DFT results

A (001)-oriented surface of hafnium palladium silicide HfPd$_{5}$Si in #123 was studied in r2SCAN meta-GGA (remark: on (001), O next to Si, H to Pd), where its energy barrier for H$_{2}$O dissociation from the molecularly adsorbed state (r²SCAN) equals 0.49 eV, its activation barrier E$_{a}$ for dissociative adsorption of H$_{2}$O(g) calculated with the r2SCAN functional equals 0.21 eV, its r2SCAN energy of H$_{2}$O fragments coadsorbed on neighboring sites equals -1.62 eV and its r2SCAN saddle-point energy for H$_{2}$O dissociation equals 0.211 eV.
Within r²SCAN+rVV10, the strontium tantalum oxide Sr$_{2}$Ta$_{2}$O$_{7}$ in #63 is found to have a volume per atom of 13.9 Å³ per atom. When Sr2Ta2O7 (Cmc21) is measured, the volume is 13.84 Å³/atom (diffraction).
Within r²SCAN+rVV10, a (11$\bar{1}$)-oriented surface of CuSi$_{2}$P$_{3}$ in #9 (remark: may be polar) is found to have a γ$_{surf}$ of 1.19 J/m^2.
Within r²SCAN+rVV10, a (112)-oriented surface of lanthanum gold antimonide LaAuSb$_{2}$ in #129 is found to have an E$_{vac}$ − E$_{F}$ of 4.14 eV.
A (100)-oriented surface of CuGe$_{12}$Si$_{16}$P$_{3}$ in #1 was studied in r2SCAN meta-GGA (remark: may be polar), where its γ$_{surf}$ equals 1.23 J/m^2.
the indium selenide InSe in #160 was studied in HSE06+D3, where its theoretical lowest direct bandgap equals 1.13 eV, its theoretical band gap including spin-orbit coupling equals 1.10 eV, its theoretical density equals 5.72 g/cc and its energy relative to the most stable decomposition products equals 7 meV per atom. As measured, it has a smallest direct gap of 1.35 eV (rhombohedral), a band gap of 1.32 eV (rhombohedral, indirect) and a density of 5.59 g/cm³ (rhombohedral).
K$_{2}$Mn$_{2}$C$_{12}$O$_{12}$·2H$_{2}$O in #14 was studied in HSE06 hybrid DFT, where its theoretical energy gap equals 3.64 eV.
Within r²SCAN+rVV10, a (10$\bar{1}$1)-oriented surface of strontium magnesium arsenide SrMg$_{2}$As$_{2}$ in #164 is found to have a γ$_{surf}$ of 0.67 J/m^2.
Within DFT (PBEsol), intermetallic Mg$_{6}$Rh in #63 (compare: elements) is found to have an E$_{g}$ (PBEsol) of 0.00 eV.
the tungsten silicide W$_{2}$Si in #70 was studied in r²SCAN-L, where its volume per atom equals 14.5 Å³ per atom.
Ag$_{2}$GeTeS$_{2}$ in #9 was studied in r²SCAN+rVV10, where its shear elastic modulus equals 12 GPa and its Young's modulus equals 34 GPa.
Fe3Ir8 in C2/m was studied in r2SCAN meta-GGA, where its theoretical density equals 18.79 g/cc, its energy relative to the most stable decomposition products equals 49 meV per atom, its cohesive energy per atom equals 6.53 eV/atom and its D(E$_{F}$) equals 0.80 per eV per atom.